According to r2SCAN+U, BaK₂MnO₈V₂ (space group P3̄m1) has a D_calc of 4.00 g/cm³ and a ΔE vs. competing phases of -38 meV per atom.
At the DFT (r2SCAN) level, Fe₂PSi (space group Pmn2₁) (treated as non-magnetic) shows a bulk elastic modulus of 230 GPa.
According to DFT (r2SCAN), F₃O₃PSr₂ (space group P1̄) has an enthalpy of formation of -3.5 eV per atom.
According to hybrid DFT (HSE06), BaBeHP (space group P3m1) has a calculated direct band gap of 2.77 eV.
At the hybrid DFT (HSE06) level, Br₄PbSn (space group Pmc2₁) shows a calculated E_gap of 3.5 eV.
According to r2SCAN+U with independent particles and r2SCAN+U's gap, where absorption reaches 1 per μm, CoKO₂ (space group I4̄2d) (gap: own, wavelength: 589, thickness: 500) has a photon energy at α = 1 × 10⁴ cm⁻¹ of 1.33 eV.
At the DFT-PBE level, FePdPt (space group Imm2) shows a volume of 15 Å³ per atom.
At the r2SCAN+D4 level, C₂N₄S₂ (space group P2₁/c) shows a net magnetization of 0.0 μ_B/atom.
According to r2SCAN+U, Co₂Cs₂O₅ (space group R3̄m) has a largest atomic magnetic moment of 2.78 μ_B, a spontaneous magnetization of 0.00 T and a ferromagnetic stabilization energy relative to the lowest competing magnetic order of -533.7 meV per magnetic atom.
At the DFT (r2SCAN) level, YPd2Ga (space group Pnma) shows a volume of 18 Å³ per atom.
At the DFT (r2SCAN) level, FLi₇N₂ (space group Cm) shows an enthalpy of formation of -0.9 eV per atom.
At the DFT (r2SCAN) level, KRb₂Se₄Ta (space group C2/c) shows a D_calc of 3.80 g/cm³ and an energy of cohesion of 3.86 eV per atom.
At the DFT-PBE level, ReGaSi (space group P4/nmm) shows a volume of 14 Å³ per atom.
According to DFT (r2SCAN), RbSrBi (space group P4/nmm) has a net magnetization of 0.0 μ_B/atom.
At the DFT (r2SCAN) level, AsPdRh (space group Pnma) shows a ΔE vs. competing phases of -33 meV per atom and a density of states at the Fermi energy of 0.19 per eV per atom.
Measurements on La2NaO6Ru (P21/c) find a volume of 13.24 Å³/atom (diffraction). According to r2SCAN+rVV10, double perovskite La₂NaO₆Ru has a volume of 13 Å³ per atom.
At the r2SCAN+rVV10 level, AlInNa₂S₄ (space group I4̄) shows a volume of 24 Å³ per atom.
According to vdW-DF-cx, PbFCl-type FIPb has a D_calc of 7.53 g/cm³.
According to DFT (r2SCAN), NbTi (space group Pm3̄m) has an enthalpy of formation of 0.1 eV per atom.
At the rev-vdW-DF2 level, Th2AsP2 (space group P4/nmm) (species: P, start: crystal) shows a relative mass loss Δm/m0 for full P removal of 10.3 %.
According to r2SCAN+rVV10, Ba₃CeTe₇ (space group Imm2) has an enthalpy of formation of -1.5 eV per atom.
At the hybrid DFT (HSE06) level, CN₂Zn (space group R3̄m) shows an enthalpy of formation of 0.0 eV per atom.
According to DFT (r2SCAN), Pb₂SbTe₄Tl (space group Cmmm) has an enthalpy of formation of -0.4 eV per atom.
At the DFT (r2SCAN) level, AlCo₄Ga₂Mn (space group P4/mmm) shows a largest atomic magnetic moment of 3.23 μ_B and a ferromagnetic stabilization energy relative to the lowest competing magnetic order of -30 meV per magnetic atom.